Calculated properties

| formula | space group | system | method | remark | result | experiment |
|---|---|---|---|---|---|---|
| La2GaFeO6 | R-3 | - | DFT-LDA | not the ground state | largest local magnetic moment (spin contribution) 4.077 μ_B | - |
| VWRhNi | Pmmm | - | mBEEF | - | volume per atom 13.0 Å³ per atom | - |
| AuBaH₃ | R3m, No. 160 | - | HSE12s | - | average electron effective mass 0.32 m_0 | - |
| Pt5AlGa | P4/mmm | - | MS-PBEl | - | ΔH_f -0.59 eV per atom | - |
| PSbSnSr₂ | P2₁/m, No. 11 | - | r2SCAN meta-GGA | - | lowest ω_opt(Γ) (< 0 if imaginary) 46.89 1/cm; κ_l,avg (300 K) 1.958 W/mK; κ_l,avg (300 K, no isotope scattering) 1.967 W/mK | - |
| ScIn2GaN4 | C2/m | +1.5% biaxial strain in the (010) plane | GGA-PBEsol | - | E_strained − E_unstrained 6.009 meV atom⁻¹; avg. in-plane stress (+ = tension) 5.469 GPa | - |
| CdGa₂Zr | P4/mmm, No. 123 | - | GGA-PBEsol | - | volume per atom 17.8 Å³ per atom | - |
| SSe₃Sr₅Te | Cm, No. 8 | - | PET-MAD-S 1.6 (machine-learned potential) | - | ΔH_f -2.33 eV per atom | - |
| Br₆InNaSr₂ | R3, No. 146 | - | MACE-MPA-0 (machine-learned potential) | - | bulk elastic modulus 18 GPa | - |
| ZnTa2O6 | C2/m | - | r2SCAN meta-GGA | doubtful | directional harmonic mean hole mass ⟨1/m_h*⟩⁻¹ 1.886 m_0 | - |
| Ba3Pt3AlZn2In3 | Cm | - | r2SCAN meta-GGA | - | ΔH_f -0.69 eV per atom | - |
| 2H-WSe2 | P63/mmc | - | optB88-vdW | - | volume per atom 21.3 Å³ per atom | volume 20.15 Å³/atom (diffraction) |
| AlNbO₄ | F4̄3m, No. 216 | - | MACE-MPA-0 (machine-learned potential) | - | lowest ω_opt(Γ) (< 0 if imaginary) 48.82 1/cm | - |
| Ca2GaAl | Cmcm | - | GGA-PBEsol | - | ΔH_f -0.37 eV per atom | - |
| C₆TiV₂Zr₃ | P3m1, No. 156 | - | GGA-PBEsol | - | volume per atom 10.9 Å³ per atom | - |
| NiSiY | P4/nmm, No. 129 | - | r2SCAN meta-GGA | - | ab-plane electron-phonon resistivity at 300 K 67.45 micro-ohm cm; ρ_c (phonon-limited, 300 K) 101.8 micro-ohm cm; electron-phonon coupling parameter 0.663; 300 K electron mean free path 2.578 nm | - |